Computed values

Task: estimate the DFT (PBEsol) result for orthorhombic Cu5Co [Cmmm].
Answer: net magnetic moment 0.20 μB/atom

Task: estimate the DFT (r2SCAN) result for In5NP3As [Imm2].
Answer: lattice constant a 4.094 Å, lattice constant b 4.095 Å, lattice constant c 28.45 Å, density 5.264 g/cm³, mean distance to the nearest neighbour 2.467 Å and shortest distance from N to its first shell of neighbours 2.281 Å

Q: What does PET-OMat-S (machine-learned potential) give for trigonal NaKAsH [P3m1]?
A: The volume is 25.6 Å³/atom.

Task: estimate the rVV10 result for tetragonal PtCuCaSi2 [I-4m2] ((001) biaxial strain, ε_∥ = +2.4%, ε_⊥ = 0).
Answer: density of states within about 0.2 eV of the Fermi level 0.462 states/eV per atom, energy relative to the unstrained cell 12.29 meV/atom and mean in-plane stress, positive in tension 4.527 GPa

Q: What does DFT (PBEsol) give for orthorhombic Cu3Ru3W2 [Amm2]?
A: The theoretical band gap is 0.00 eV.

Task: estimate the DFT (PBEsol) result for orthorhombic Y2Si3 [Imm2].
Answer: volume 20.7 Å³/atom

In the lab, WCs2Br6 (Fm-3m) shows a volume of 34.34 Å³/atom (diffraction).
Task: estimate the DFT (r2SCAN) result for cubic WCs2Br6 [Fm-3m].
Answer: volume 34.7 Å³/atom

Q: What does DFT-LDA give for antiperovskite ZnFe3C?
A: The density of states within about 0.4 eV of the Fermi level is 0.995 states/eV per atom, the spin polarisation near the Fermi level is -49.70 % and the largest spin moment on one atom is 1.424 μB.